First-principles data

Pd3AgCu2Sn2 [Pm, monoclinic] by LDA (remark: doubtful: it includes the strain energy of another functional's geometry) => E_f -0.23 eV/atom
Nb2SSe3 [P3m1] by LDA (remark: doubtful: it includes the strain energy of another functional's geometry) => E_f -1.03 eV/atom
LaYN2 [C2/m, monoclinic], +2.25% shear strain between [010] and [001] by GGA-PBE => elastic strain energy 2.265 meV atom⁻¹, shear stress σs 1.920 GPa
Au3AsS3 [R3c, rhombohedral] by PET-MAD-S 1.6 (machine-learned potential) => E_f -0.11 eV/atom
γ′-Ni3Al [Pm-3m] by GGA-PBE => magnetization M 0.19 μ_B/atom; vs expt.: saturation moment per atom = 0.0563 μB (magnetization measurement)
SnGe2SiO8 [P2, monoclinic] by GGA-PBE => unit-cell parameter a 4.446 Å, lattice constant b 5.427 Å, cell parameter along the c axis 4.873 Å, D_calc 5.937 g cm⁻³, average nearest-neighbor distance 1.853 Å, lattice angle β of the conventional cell 92.17 °
BaAl2HfO6 [R32, rhombohedral], on the lattice of BaAl2TiO6 by r²SCAN => average nearest-neighbor distance 1.987 Å, Hf-site bond length averaged over the 3 nearest neighbours 2.040 Å
copper aluminum disulfide [I-42d, tetragonal], on the lattice of CuAlSe2 by GGA-PBEsol => average nearest-neighbor distance 2.386 Å, S-site bond length averaged over the 4 nearest neighbours 2.402 Å
elpasolite cesium sodium lanthanum chloride by GGA-PBE (remark: without LO-TO splitting) => ω_max(Γ) 264 cm-1
Ga3Al3As5P [P3m1] by GGA-PBE => mh* (harmonic average over directions) 0.178 mₑ
rock salt zirconium nitride by GGA-PBE => C44 119.3 GPa, Poisson's ratio (Voigt–Reuss–Hill average) 0.249, longitudinal sound velocity vl (polycrystalline) 7.922 km s⁻¹, transverse sound velocity vt of the polycrystalline aggregate 4.579 km s⁻¹, Debye temperature (elastic) 660.2 K; vs expt.: C44 = 138 GPa (295 K, neutron scattering), Poisson's ratio = 0.26, Debye temperature = 515 K (calorimetric, heat capacity)
Pb3C2Ge [Cm] by PBE+D3 => electronic density of states near the Fermi level (within about 0.4 eV) 0.164 states/eV per atom